Formula, Space group, Method, Volume per atom [Å3/atom], experimental value
CdI2-type palladium ditelluride, -, GGA-PBEsol, 23.9, "volume 23.90 Å³/atom (113 K, diffraction)"
nickel trialuminide (NiAl₃), P-6m2, PET-OMat-S (machine-learned potential), 14.4, -
ZrTiGe2, R-3m, GGA-PBEsol, 18.3, -
RhCuAl₂, P3m1, PET-MAD-S 1.6 (machine-learned potential), 14.0, -